Crystal & Symmetry & Functional & Volume per atom [Å³ per atom] & experimental value \\
\hline
zinc carbodiimide & No. 160 & r2SCAN & 12.2 & ZnCN2 (I-42d): volume = 13.16 Å³/atom (293 K, diffraction) \\
SrPdP & No. 187 & PBEsol & 21.4 & - \\